{"formula": "Cs2BaSiTe4", "sg": "P2_12_12_1", "case": "temperature: 300", "xc": "Boltzmann equation in PET-MAD, on a structure that the potential relaxed and DFT didn't", "wave-like tunneling fraction of κL at room temperature from the Boltzmann transport equation with a machine learning potential [%]": 53.31, "Γ_4ph/Γ_total of heat-carrying modes (300 K, BTE, ML potential) [%]": 9.2, "mean free path above which phonons carry half of the heat at room temperature (Boltzmann transport, machine-learned potential) [nm]": 6.0, "phonon thermal conductivity along a at room temperature from the BTE with MLIP force constants [W m⁻¹ K⁻¹]": 0.22, "b-axis lattice thermal conductivity at room temperature (machine-learned interatomic potential, phonon BTE) [W m⁻¹ K⁻¹]": 0.23, "lattice contribution to the c-axis thermal conductivity at room temperature from Boltzmann transport theory with a machine learning potential (MLP) [W m⁻¹ K⁻¹]": 0.23}
{"formula": "LiAl2AsS2", "sg": "I-4m2", "case": "temperature: 300", "xc": "Boltzmann equation in PET-MAD, on a structure that the potential relaxed and DFT didn't", "wave-like tunneling fraction of κL at room temperature from the Boltzmann transport equation with a machine learning potential [%]": 0.26, "Γ_4ph/Γ_total of heat-carrying modes (300 K, BTE, ML potential) [%]": 10.0, "mean free path above which phonons carry half of the heat at room temperature (Boltzmann transport, machine-learned potential) [nm]": 201.9, "phonon thermal conductivity along a at room temperature from the BTE with MLIP force constants [W m⁻¹ K⁻¹]": 47.61, "b-axis lattice thermal conductivity at room temperature (machine-learned interatomic potential, phonon BTE) [W m⁻¹ K⁻¹]": 47.61, "lattice contribution to the c-axis thermal conductivity at room temperature from Boltzmann transport theory with a machine learning potential (MLP) [W m⁻¹ K⁻¹]": 14.06}
{"formula": "Cu3TiTe3I", "sg": "R3m", "case": "temperature: 300", "xc": "Boltzmann equation in PET-MAD, on a structure that the potential relaxed and DFT didn't", "wave-like tunneling fraction of κL at room temperature from the Boltzmann transport equation with a machine learning potential [%]": 1.45, "Γ_4ph/Γ_total of heat-carrying modes (300 K, BTE, ML potential) [%]": 16.4, "mean free path above which phonons carry half of the heat at room temperature (Boltzmann transport, machine-learned potential) [nm]": 104.9, "phonon thermal conductivity along a at room temperature from the BTE with MLIP force constants [W m⁻¹ K⁻¹]": 3.07, "b-axis lattice thermal conductivity at room temperature (machine-learned interatomic potential, phonon BTE) [W m⁻¹ K⁻¹]": 3.07, "lattice contribution to the c-axis thermal conductivity at room temperature from Boltzmann transport theory with a machine learning potential (MLP) [W m⁻¹ K⁻¹]": 3.80}
{"formula": "B2O3", "sg": "P3_121", "case": "temperature: 300", "xc": "Boltzmann equation in PET-MAD, on a structure that the potential relaxed and DFT didn't", "wave-like tunneling fraction of κL at room temperature from the Boltzmann transport equation with a machine learning potential [%]": 5.03, "Γ_4ph/Γ_total of heat-carrying modes (300 K, BTE, ML potential) [%]": 11.2, "mean free path above which phonons carry half of the heat at room temperature (Boltzmann transport, machine-learned potential) [nm]": 12.9, "phonon thermal conductivity along a at room temperature from the BTE with MLIP force constants [W m⁻¹ K⁻¹]": 9.74, "b-axis lattice thermal conductivity at room temperature (machine-learned interatomic potential, phonon BTE) [W m⁻¹ K⁻¹]": 9.74, "lattice contribution to the c-axis thermal conductivity at room temperature from Boltzmann transport theory with a machine learning potential (MLP) [W m⁻¹ K⁻¹]": 5.00, "observed": "B2O3 (amorphous): thermal conductivity = 0.58 W/(m K) (300 K)"}
{"formula": "CsV3Te2O12", "sg": "P6_3", "case": "temperature: 300", "xc": "Boltzmann equation in PET-MAD, on a structure that the potential relaxed and DFT didn't", "wave-like tunneling fraction of κL at room temperature from the Boltzmann transport equation with a machine learning potential [%]": 15.70, "Γ_4ph/Γ_total of heat-carrying modes (300 K, BTE, ML potential) [%]": 3.3, "mean free path above which phonons carry half of the heat at room temperature (Boltzmann transport, machine-learned potential) [nm]": 24.3, "phonon thermal conductivity along a at room temperature from the BTE with MLIP force constants [W m⁻¹ K⁻¹]": 1.74, "b-axis lattice thermal conductivity at room temperature (machine-learned interatomic potential, phonon BTE) [W m⁻¹ K⁻¹]": 1.74, "lattice contribution to the c-axis thermal conductivity at room temperature from Boltzmann transport theory with a machine learning potential (MLP) [W m⁻¹ K⁻¹]": 1.65}
{"formula": "MgFeO2", "sg": "R-3m", "case": "temperature: 300, grain: 20", "xc": "Boltzmann equation in PET-OMat, on a structure that the potential relaxed and DFT didn't", "wave-like tunneling fraction of κL at room temperature from the Boltzmann transport equation with a machine learning potential [%]": 9.21, "Γ_4ph/Γ_total of heat-carrying modes (300 K, BTE, ML potential) [%]": 6.8, "mean free path above which phonons carry half of the heat at room temperature (Boltzmann transport, machine-learned potential) [nm]": 3.7, "phonon thermal conductivity along a at room temperature from the BTE with MLIP force constants [W m⁻¹ K⁻¹]": 8.27, "b-axis lattice thermal conductivity at room temperature (machine-learned interatomic potential, phonon BTE) [W m⁻¹ K⁻¹]": 8.27, "lattice contribution to the c-axis thermal conductivity at room temperature from Boltzmann transport theory with a machine learning potential (MLP) [W m⁻¹ K⁻¹]": 5.74}
{"formula": "Li2Hg2SnSe5", "sg": "C2", "case": "temperature: 300", "xc": "Boltzmann equation in PET-MAD, on a structure that the potential relaxed and DFT didn't", "wave-like tunneling fraction of κL at room temperature from the Boltzmann transport equation with a machine learning potential [%]": 19.45, "Γ_4ph/Γ_total of heat-carrying modes (300 K, BTE, ML potential) [%]": 30.2, "mean free path above which phonons carry half of the heat at room temperature (Boltzmann transport, machine-learned potential) [nm]": 19.9, "phonon thermal conductivity along a at room temperature from the BTE with MLIP force constants [W m⁻¹ K⁻¹]": 0.49, "b-axis lattice thermal conductivity at room temperature (machine-learned interatomic potential, phonon BTE) [W m⁻¹ K⁻¹]": 0.46, "lattice contribution to the c-axis thermal conductivity at room temperature from Boltzmann transport theory with a machine learning potential (MLP) [W m⁻¹ K⁻¹]": 0.45}
{"formula": "MgMnO2", "sg": "R-3m", "case": "temperature: 300", "xc": "Boltzmann equation in PET-OMat, on a structure that the potential relaxed and DFT didn't", "wave-like tunneling fraction of κL at room temperature from the Boltzmann transport equation with a machine learning potential [%]": 3.00, "Γ_4ph/Γ_total of heat-carrying modes (300 K, BTE, ML potential) [%]": 9.0, "mean free path above which phonons carry half of the heat at room temperature (Boltzmann transport, machine-learned potential) [nm]": 17.6, "phonon thermal conductivity along a at room temperature from the BTE with MLIP force constants [W m⁻¹ K⁻¹]": 12.86, "b-axis lattice thermal conductivity at room temperature (machine-learned interatomic potential, phonon BTE) [W m⁻¹ K⁻¹]": 12.86, "lattice contribution to the c-axis thermal conductivity at room temperature from Boltzmann transport theory with a machine learning potential (MLP) [W m⁻¹ K⁻¹]": 10.93}
{"formula": "SnGeSi4", "sg": "R-3m", "case": "temperature: 300", "xc": "Boltzmann equation in PET-MAD, on a structure that the potential relaxed and DFT didn't", "wave-like tunneling fraction of κL at room temperature from the Boltzmann transport equation with a machine learning potential [%]": 0.57, "Γ_4ph/Γ_total of heat-carrying modes (300 K, BTE, ML potential) [%]": 10.7, "mean free path above which phonons carry half of the heat at room temperature (Boltzmann transport, machine-learned potential) [nm]": 94.6, "phonon thermal conductivity along a at room temperature from the BTE with MLIP force constants [W m⁻¹ K⁻¹]": 40.07, "b-axis lattice thermal conductivity at room temperature (machine-learned interatomic potential, phonon BTE) [W m⁻¹ K⁻¹]": 40.07, "lattice contribution to the c-axis thermal conductivity at room temperature from Boltzmann transport theory with a machine learning potential (MLP) [W m⁻¹ K⁻¹]": 13.53}
{"formula": "GaTe", "sg": "P63/mmc", "case": "temperature: 300, grain: 50", "xc": "Boltzmann equation in PET-MAD, on a structure that the potential relaxed and DFT didn't", "wave-like tunneling fraction of κL at room temperature from the Boltzmann transport equation with a machine learning potential [%]": 0.18, "Γ_4ph/Γ_total of heat-carrying modes (300 K, BTE, ML potential) [%]": 9.4, "mean free path above which phonons carry half of the heat at room temperature (Boltzmann transport, machine-learned potential) [nm]": 197.2, "phonon thermal conductivity along a at room temperature from the BTE with MLIP force constants [W m⁻¹ K⁻¹]": 23.34, "b-axis lattice thermal conductivity at room temperature (machine-learned interatomic potential, phonon BTE) [W m⁻¹ K⁻¹]": 23.34, "lattice contribution to the c-axis thermal conductivity at room temperature from Boltzmann transport theory with a machine learning potential (MLP) [W m⁻¹ K⁻¹]": 1.57, "observed": "GaTe (C2/m): thermal conductivity = 8 W/(m K) (single crystal, 300 K, laser flash)"}
{"formula": "BaMgTe2O6", "sg": "Pnma", "case": "temperature: 300", "xc": "Boltzmann equation in PET-MAD, on a structure that the potential relaxed and DFT didn't", "wave-like tunneling fraction of κL at room temperature from the Boltzmann transport equation with a machine learning potential [%]": 19.00, "Γ_4ph/Γ_total of heat-carrying modes (300 K, BTE, ML potential) [%]": 10.0, "mean free path above which phonons carry half of the heat at room temperature (Boltzmann transport, machine-learned potential) [nm]": 23.5, "phonon thermal conductivity along a at room temperature from the BTE with MLIP force constants [W m⁻¹ K⁻¹]": 1.51, "b-axis lattice thermal conductivity at room temperature (machine-learned interatomic potential, phonon BTE) [W m⁻¹ K⁻¹]": 2.36, "lattice contribution to the c-axis thermal conductivity at room temperature from Boltzmann transport theory with a machine learning potential (MLP) [W m⁻¹ K⁻¹]": 1.38}
{"formula": "BeHfMo3O8", "sg": "P6_3mc", "case": "temperature: 300", "xc": "Boltzmann equation in PET-MAD, on a structure that the potential relaxed and DFT didn't", "wave-like tunneling fraction of κL at room temperature from the Boltzmann transport equation with a machine learning potential [%]": 2.79, "Γ_4ph/Γ_total of heat-carrying modes (300 K, BTE, ML potential) [%]": 4.3, "mean free path above which phonons carry half of the heat at room temperature (Boltzmann transport, machine-learned potential) [nm]": 64.7, "phonon thermal conductivity along a at room temperature from the BTE with MLIP force constants [W m⁻¹ K⁻¹]": 7.53, "b-axis lattice thermal conductivity at room temperature (machine-learned interatomic potential, phonon BTE) [W m⁻¹ K⁻¹]": 7.53, "lattice contribution to the c-axis thermal conductivity at room temperature from Boltzmann transport theory with a machine learning potential (MLP) [W m⁻¹ K⁻¹]": 5.82}
{"formula": "LaAlTeO6", "sg": "P312", "case": "temperature: 300", "xc": "Boltzmann equation in PET-MAD, on a structure that the potential relaxed and DFT didn't", "wave-like tunneling fraction of κL at room temperature from the Boltzmann transport equation with a machine learning potential [%]": 2.39, "Γ_4ph/Γ_total of heat-carrying modes (300 K, BTE, ML potential) [%]": 3.6, "mean free path above which phonons carry half of the heat at room temperature (Boltzmann transport, machine-learned potential) [nm]": 32.5, "phonon thermal conductivity along a at room temperature from the BTE with MLIP force constants [W m⁻¹ K⁻¹]": 8.69, "b-axis lattice thermal conductivity at room temperature (machine-learned interatomic potential, phonon BTE) [W m⁻¹ K⁻¹]": 8.69, "lattice contribution to the c-axis thermal conductivity at room temperature from Boltzmann transport theory with a machine learning potential (MLP) [W m⁻¹ K⁻¹]": 8.00}
{"formula": "Na4NiPtO4", "sg": "Pmmm", "case": "temperature: 300", "xc": "Boltzmann equation in PET-MAD, on a structure that the potential relaxed and DFT didn't", "wave-like tunneling fraction of κL at room temperature from the Boltzmann transport equation with a machine learning potential [%]": 2.12, "Γ_4ph/Γ_total of heat-carrying modes (300 K, BTE, ML potential) [%]": 9.7, "mean free path above which phonons carry half of the heat at room temperature (Boltzmann transport, machine-learned potential) [nm]": 25.0, "phonon thermal conductivity along a at room temperature from the BTE with MLIP force constants [W m⁻¹ K⁻¹]": 7.63, "b-axis lattice thermal conductivity at room temperature (machine-learned interatomic potential, phonon BTE) [W m⁻¹ K⁻¹]": 28.61, "lattice contribution to the c-axis thermal conductivity at room temperature from Boltzmann transport theory with a machine learning potential (MLP) [W m⁻¹ K⁻¹]": 2.79}
{"formula": "Na2NiSnO4", "sg": "C2/m", "case": "temperature: 300", "xc": "Boltzmann equation in PET-OMat, on a structure that the potential relaxed and DFT didn't", "wave-like tunneling fraction of κL at room temperature from the Boltzmann transport equation with a machine learning potential [%]": 18.43, "Γ_4ph/Γ_total of heat-carrying modes (300 K, BTE, ML potential) [%]": 5.2, "mean free path above which phonons carry half of the heat at room temperature (Boltzmann transport, machine-learned potential) [nm]": 24.3, "phonon thermal conductivity along a at room temperature from the BTE with MLIP force constants [W m⁻¹ K⁻¹]": 4.06, "b-axis lattice thermal conductivity at room temperature (machine-learned interatomic potential, phonon BTE) [W m⁻¹ K⁻¹]": 3.60, "lattice contribution to the c-axis thermal conductivity at room temperature from Boltzmann transport theory with a machine learning potential (MLP) [W m⁻¹ K⁻¹]": 3.30}
{"formula": "Ga2Se3", "sg": "C2/m", "case": "temperature: 300", "xc": "Boltzmann equation in PET-MAD, on a structure that the potential relaxed and DFT didn't", "wave-like tunneling fraction of κL at room temperature from the Boltzmann transport equation with a machine learning potential [%]": 2.48, "Γ_4ph/Γ_total of heat-carrying modes (300 K, BTE, ML potential) [%]": 9.9, "mean free path above which phonons carry half of the heat at room temperature (Boltzmann transport, machine-learned potential) [nm]": 38.8, "phonon thermal conductivity along a at room temperature from the BTE with MLIP force constants [W m⁻¹ K⁻¹]": 3.47, "b-axis lattice thermal conductivity at room temperature (machine-learned interatomic potential, phonon BTE) [W m⁻¹ K⁻¹]": 3.34, "lattice contribution to the c-axis thermal conductivity at room temperature from Boltzmann transport theory with a machine learning potential (MLP) [W m⁻¹ K⁻¹]": 0.53, "observed": "Ga2Se3 (defect zinc blende, F-43m): thermal conductivity = 0.51 W/(m K) (lattice part); Ga2Se3 (phase not stated): thermal conductivity = 0.5 W/(m K) (298 K)"}
{"formula": "CaCo2O4", "sg": "Pmmn", "case": "temperature: 300", "xc": "Boltzmann equation in PET-MAD, on a structure that the potential relaxed and DFT didn't", "wave-like tunneling fraction of κL at room temperature from the Boltzmann transport equation with a machine learning potential [%]": 1.73, "Γ_4ph/Γ_total of heat-carrying modes (300 K, BTE, ML potential) [%]": 3.2, "mean free path above which phonons carry half of the heat at room temperature (Boltzmann transport, machine-learned potential) [nm]": 61.9, "phonon thermal conductivity along a at room temperature from the BTE with MLIP force constants [W m⁻¹ K⁻¹]": 28.69, "b-axis lattice thermal conductivity at room temperature (machine-learned interatomic potential, phonon BTE) [W m⁻¹ K⁻¹]": 12.72, "lattice contribution to the c-axis thermal conductivity at room temperature from Boltzmann transport theory with a machine learning potential (MLP) [W m⁻¹ K⁻¹]": 34.02}
{"formula": "MgZnS2", "sg": "P-4m2", "case": "temperature: 300", "xc": "Boltzmann equation in PET-MAD, on a structure that the potential relaxed and DFT didn't", "wave-like tunneling fraction of κL at room temperature from the Boltzmann transport equation with a machine learning potential [%]": 0.34, "Γ_4ph/Γ_total of heat-carrying modes (300 K, BTE, ML potential) [%]": 9.0, "mean free path above which phonons carry half of the heat at room temperature (Boltzmann transport, machine-learned potential) [nm]": 110.6, "phonon thermal conductivity along a at room temperature from the BTE with MLIP force constants [W m⁻¹ K⁻¹]": 22.37, "b-axis lattice thermal conductivity at room temperature (machine-learned interatomic potential, phonon BTE) [W m⁻¹ K⁻¹]": 22.37, "lattice contribution to the c-axis thermal conductivity at room temperature from Boltzmann transport theory with a machine learning potential (MLP) [W m⁻¹ K⁻¹]": 17.12}
{"formula": "Ba4ZrSbN3", "sg": "P2_1/c", "case": "temperature: 300", "xc": "Boltzmann equation in PET-MAD, on a structure that the potential relaxed and DFT didn't", "wave-like tunneling fraction of κL at room temperature from the Boltzmann transport equation with a machine learning potential [%]": 31.66, "Γ_4ph/Γ_total of heat-carrying modes (300 K, BTE, ML potential) [%]": 8.9, "mean free path above which phonons carry half of the heat at room temperature (Boltzmann transport, machine-learned potential) [nm]": 19.5, "phonon thermal conductivity along a at room temperature from the BTE with MLIP force constants [W m⁻¹ K⁻¹]": 0.67, "b-axis lattice thermal conductivity at room temperature (machine-learned interatomic potential, phonon BTE) [W m⁻¹ K⁻¹]": 0.70, "lattice contribution to the c-axis thermal conductivity at room temperature from Boltzmann transport theory with a machine learning potential (MLP) [W m⁻¹ K⁻¹]": 0.92}
{"formula": "AgSrDyS3", "sg": "Pnma", "case": "temperature: 300", "xc": "Boltzmann equation in PET-OMat, on a structure that the potential relaxed and DFT didn't", "wave-like tunneling fraction of κL at room temperature from the Boltzmann transport equation with a machine learning potential [%]": 19.00, "Γ_4ph/Γ_total of heat-carrying modes (300 K, BTE, ML potential) [%]": 11.0, "mean free path above which phonons carry half of the heat at room temperature (Boltzmann transport, machine-learned potential) [nm]": 6.4, "phonon thermal conductivity along a at room temperature from the BTE with MLIP force constants [W m⁻¹ K⁻¹]": 0.58, "b-axis lattice thermal conductivity at room temperature (machine-learned interatomic potential, phonon BTE) [W m⁻¹ K⁻¹]": 1.60, "lattice contribution to the c-axis thermal conductivity at room temperature from Boltzmann transport theory with a machine learning potential (MLP) [W m⁻¹ K⁻¹]": 0.57}
{"formula": "Dy2O3", "sg": "P-3m1", "case": "temperature: 300", "xc": "Boltzmann equation in PET-OMat, on a structure that the potential relaxed and DFT didn't", "wave-like tunneling fraction of κL at room temperature from the Boltzmann transport equation with a machine learning potential [%]": 7.00, "Γ_4ph/Γ_total of heat-carrying modes (300 K, BTE, ML potential) [%]": 14.0, "mean free path above which phonons carry half of the heat at room temperature (Boltzmann transport, machine-learned potential) [nm]": 8.7, "phonon thermal conductivity along a at room temperature from the BTE with MLIP force constants [W m⁻¹ K⁻¹]": 4.20, "b-axis lattice thermal conductivity at room temperature (machine-learned interatomic potential, phonon BTE) [W m⁻¹ K⁻¹]": 4.20, "lattice contribution to the c-axis thermal conductivity at room temperature from Boltzmann transport theory with a machine learning potential (MLP) [W m⁻¹ K⁻¹]": 4.16}
{"formula": "ZnF2", "sg": "Pa-3", "case": "temperature: 300", "xc": "Boltzmann equation in PET-MAD, on a structure that the potential relaxed and DFT didn't", "wave-like tunneling fraction of κL at room temperature from the Boltzmann transport equation with a machine learning potential [%]": 13.52, "Γ_4ph/Γ_total of heat-carrying modes (300 K, BTE, ML potential) [%]": 7.0, "mean free path above which phonons carry half of the heat at room temperature (Boltzmann transport, machine-learned potential) [nm]": 8.4, "phonon thermal conductivity along a at room temperature from the BTE with MLIP force constants [W m⁻¹ K⁻¹]": 4.65, "b-axis lattice thermal conductivity at room temperature (machine-learned interatomic potential, phonon BTE) [W m⁻¹ K⁻¹]": 4.65, "lattice contribution to the c-axis thermal conductivity at room temperature from Boltzmann transport theory with a machine learning potential (MLP) [W m⁻¹ K⁻¹]": 4.65}
{"formula": "MgIn2O4", "sg": "Fd-3m", "case": "temperature: 300", "xc": "Boltzmann equation in PET-MAD, on a structure that the potential relaxed and DFT didn't", "wave-like tunneling fraction of κL at room temperature from the Boltzmann transport equation with a machine learning potential [%]": 2.33, "Γ_4ph/Γ_total of heat-carrying modes (300 K, BTE, ML potential) [%]": 3.6, "mean free path above which phonons carry half of the heat at room temperature (Boltzmann transport, machine-learned potential) [nm]": 189.4, "phonon thermal conductivity along a at room temperature from the BTE with MLIP force constants [W m⁻¹ K⁻¹]": 24.57, "b-axis lattice thermal conductivity at room temperature (machine-learned interatomic potential, phonon BTE) [W m⁻¹ K⁻¹]": 24.57, "lattice contribution to the c-axis thermal conductivity at room temperature from Boltzmann transport theory with a machine learning potential (MLP) [W m⁻¹ K⁻¹]": 24.57}
{"formula": "Ag2ZnSiTe4", "sg": "I-4", "case": "temperature: 300", "xc": "Boltzmann equation in PET-OMat, on a structure that the potential relaxed and DFT didn't", "wave-like tunneling fraction of κL at room temperature from the Boltzmann transport equation with a machine learning potential [%]": 8.39, "Γ_4ph/Γ_total of heat-carrying modes (300 K, BTE, ML potential) [%]": 21.4, "mean free path above which phonons carry half of the heat at room temperature (Boltzmann transport, machine-learned potential) [nm]": 69.5, "phonon thermal conductivity along a at room temperature from the BTE with MLIP force constants [W m⁻¹ K⁻¹]": 1.04, "b-axis lattice thermal conductivity at room temperature (machine-learned interatomic potential, phonon BTE) [W m⁻¹ K⁻¹]": 1.04, "lattice contribution to the c-axis thermal conductivity at room temperature from Boltzmann transport theory with a machine learning potential (MLP) [W m⁻¹ K⁻¹]": 1.03}